Computed values

PdPtSn₈ in C222, #21, (100) surface plane, 12.9 Å thick by DFT (PBEsol) -> mean distance to the closest neighbouring atom 2.701 angstrom, film thickness (nucleus to nucleus) 12.04 angstrom, min. internuclear distance 2.637 angstrom
WZ aluminum arsenide by SCAN -> computed minimum direct band gap 2.202 eV [experiment: AlAs (zincblende, F-43m): smallest direct gap = 3.03 eV (300 K, excitonic gap, photoluminescence)]
MgIn₅, (10-10)-cut slab, thickness ≈ 10 Å, indexed as {11-20} in the underlying hexagonal cell by DFT-LDA -> DOS within ~0.2 eV of EF 0.501 states/eV per atom
Fe2NiAl3 in P-3m1 by EAM (force field) -> G_VRH 34.37 GPa, Hill Young's modulus EH 89.99 GPa, maximum phonon frequency at Γ (simulation cell) 294.5 1/cm, formation energy referenced to the Pm-3m phases of FeAl and NiAl -11.03 meV atom⁻¹, VRH Poisson's ratio 0.309, polycrystalline longitudinal sound velocity 4.899 km s⁻¹
TaPt₃ in Pmmn, #59 by r2SCAN meta-GGA -> atomic volume 15.6 Å³/atom [experiment: volume = 15.39 Å³/atom (diffraction)]
CdGeSe₂ in R3m, #160, ultrathin sheet, 1-layer by rev-vdW-DF2 (remark: doubtful) -> CBM depth below vacuum 5.72 eV
ZnCdTi2O6 in R3 by r2SCAN+D3(BJ)-ATM -> computed maximum bandgap in the neighbourhood of the Fermi energy 3.577 eV, computed E_gap (HOMO-LUMO) 3.577 eV
LiC in Immm, #71, (100) surface plane, 7.3 Å thick by optB88-vdW (remark: doubtful: it includes the strain energy of another functional's geometry) -> γ_surf 0.75 J/m²
MoSTe in P3m1, #156, bismuth-for-sulfur substitution (site 2 of 4), dopant: Bi, 8.33% by rev-vdW-DF2 -> cell parameter a 3.358 angstrom, c-axis lattice parameter 26.69 angstrom, avg. dopant–NN distance (3 neighbors) 2.868 angstrom, per-atom volume change ΔV/V0 1.837 %
GeSi₄C in Imm2, #44 by DFT (PBEsol) -> E_form 0.30 eV/atom
La₃Si₂ in P4/mbm, #127, lutetium-for-lanthanum substitution (4-fold site), substitution level 1/18 by PET-OMAD-S (machine-learned potential) -> energy of substitution -0.12 eV
ZrSiC₂ in R3m, #160, neutral oxygen interstitial, 28-atom cell, μi = μi(pure element) by DFT (PBEsol) -> ΔEf -2.48 eV
beta-Si3N4 in P63/m, neutral Si vacancy, 28-atom cell by DFT (PBE) (remark: doubtful: the moment doesn't fit the electron count, so bands are partly filled on this k-mesh) -> total magnetization of the cell 3.881 μ_B, maximum site-projected spin moment 0.650 μ_B
TaWSe₄ in P-6m2, #187, arsenic-for-selenium substitution (next to 3 W), doped with 2.78% arsenic and biaxially strained by +0.5% in the (0001) plane by DFT-LDA (remark: doubtful: the cells may differ in a second way, such as a distortion that only some of them made, so their differences needn't come from the stated change) -> DOS within ~0.4 eV of EF 0.400 states/eV per atom
TiRu2IrO8 in Cmm2, neutral Ru vacancy (site 1 of 2), 24-atom cell, from the pure elements by MACE-MPA-0 (machine-learned potential) -> ΔEf 3.14 eV
InSb (indium antimonide) by r2SCAN meta-GGA -> atomic volume 35.3 Å³/atom [experiment: volume = 33.85 Å³/atom (diffraction)]